HfSeO<sub>5</sub> (Pnma)
functional: r²SCAN
calculated VBM–CBM gap: 3.33 eV

Ta2NbWC4 (P-6m2), -1% biaxial strain in the (0001) plane
functional: GGA-PBE
average DOS within approximately ±0.2 eV of the Fermi level: 0.646 states/eV per atom

Nb<sub>2</sub>ZrN<sub>3</sub> (P-3m1), at a pressure of 6 GPa
functional: GGA-PBEsol
cell length a: 3.118 angstrom
c lattice constant: 7.615 angstrom
calculated density: 8.265 g/cm³
mean nearest-neighbor separation: 2.194 angstrom
min. Nb–1NN distance: 2.185 angstrom
first-shell Nb bond distance (max.): 2.186 angstrom

GaIn<sub>2</sub>Cu<sub>3</sub>O<sub>6</sub> (P-3m1)
functional: MACE-MPA-0 (machine-learned potential)
remark: without LO-TO splitting
highest-frequency Γ mode without LO–TO splitting: 649 cm-1

Bi<sub>2</sub>Al<sub>2</sub>Li<sub>3</sub> (C2/m), using the Li<sub>3</sub>Al<sub>2</sub>Sb<sub>2</sub> cell parameters
functional: LAK
average DOS within approximately ±0.2 eV of the Fermi level: 0.234 states/eV per atom

AlGa<sub>2</sub>P<sub>2</sub>As (P3m1)
functional: GGA-PBE
calculated VBM–CBM gap: 1.17 eV

ordered Ta<sub>0.5</sub>Nb<sub>0.5</sub>P (Imm2)
functional: RPBE
average DOS within approximately ±0.2 eV of the Fermi level: 0.188 states/eV per atom
average Fermi velocity: 3.535 10⁵ m/s

Pb3Se2Te (Immm)
functional: LAK
calculated min. direct gap: 0.834 eV

GeSe, sheet, +3% biaxial strain in its plane
functional: r2SCAN+rVV10
electron affinity: 3.62 eV

Co<sub>2</sub>SSb<sub>2</sub>O (Pm), ε<sub>biax</sub> = +0.75% in the (010) plane
functional: GGA-PBE
first-shell S bond distance (max.): 2.494 angstrom
strain perpendicular to the (010) plane: -0.628 %

TiF<sub>3</sub> (titanium trifluoride), 2D form
functional: HSE
net magnetization: 0.25 Bohr magnetons per atom

C<sub>11</sub>Si (Cm)
functional: rev-vdW-DF2
electron effective mass m*: 0.65 m_0

Sr2RuSnO6 (C2/m), +1.5% shear strain between [010] and [001]
functional: SevenNet-l3i5 (machine-learned potential)
E<sub>strained</sub> − E<sub>unstrained</sub>: 0.332 meV/atom
shear stress σ<sub>s</sub>: 0.540 GPa

ordered Sc<sub>0.4</sub>In<sub>0.4</sub>Al<sub>0.1</sub>Ga<sub>0.1</sub>N (Pm)
functional: PET-MAD-S 1.6 (machine-learned potential)
E<sub>f</sub>: -0.98 eV/atom

bcc ruthenium
functional: PET-OMat-S (machine-learned potential)
remark: doubtful: the cell is unstable against strain in DFT
second-order elastic constant C<sub>11</sub>: -22.63 GPa
second-order elastic constant C<sub>12</sub>: 362.5 GPa
second-order elastic constant C<sub>44</sub>: 141.4 GPa

FeCoB2 (I-4m2), -0.5% uniaxial strain along [100]
functional: GGA-PBEsol
average DOS within approximately ±0.2 eV of the Fermi level: 0.564 states/eV per atom
degree of spin polarisation around E<sub>F</sub>: -42.88 %
maximum local spin moment: 1.469 Bohr magnetons
E<sub>strained</sub> − E<sub>unstrained</sub>: 0.180 meV/atom
uniaxial stress (tension positive): -1.567 GPa

Ga5AlSb6 (P3m1), +1.5% biaxial strain in the (11-20) plane
functional: r²SCAN
E<sub>strained</sub> − E<sub>unstrained</sub>: 4.408 meV/atom
mean in-plane normal stress in the tension-positive convention: 1.670 GPa

Fe<sub>2</sub>BiLaO<sub>6</sub> (R3), ↑↓↑↓ spin stacking of (0001) planes
functional: rVV10+U
calculated min. direct gap: 2.175 eV
observed: Fe2BiLaO6 (orthorhombic perovskite, Pnma): band gap 2.17 eV (ceramic, UV-Vis-NIR diffuse reflectance)

zinc-blende CdSe (F-43m)
functional: GGA-PBEsol
volume: 28.1 Å3/atom
observed: CdSe (P63mc): volume 28.05 Å³/atom (diffraction)

InS (Fm-3m)
functional: PET-MAD-S 1.6 (machine-learned potential)
volume: 22.4 Å3/atom
observed: InS (Pnnm): volume 23.29 Å³/atom (diffraction)

Ge6S5Se (P-3m1)
functional: PET-OMAD-S (machine-learned potential)
second-order elastic constant C<sub>44</sub>: 60.90 GPa

AuNi (R-3m), ε<sub>biax</sub> = -1% in the (0001) plane
functional: MACE-MPA-0 (machine-learned potential)
E<sub>strained</sub> − E<sub>unstrained</sub>: 2.353 meV/atom
mean in-plane normal stress in the tension-positive convention: -2.639 GPa

AgK<sub>2</sub>SbCl<sub>6</sub> (Fm-3m), at a pressure of 1 GPa
functional: GGA-PBEsol
remark: without LO-TO splitting
highest-frequency Γ mode without LO–TO splitting: 298 cm-1

ScVW (Imma)
functional: DFT-LDA
average DOS within approximately ±0.2 eV of the Fermi level: 1.872 states/eV per atom
maximum local spin moment: 0.001 Bohr magnetons